Simulation summary

- SnZr2CGe2 (space group I-4m2): r2SCAN meta-GGA volume per atom 24 Å^3/atom
- Be (space group No. 194): rev-vdW-DF2 volume per atom 8 Å^3/atom [experiment: volume = 8.11 Å³/atom (diffraction)]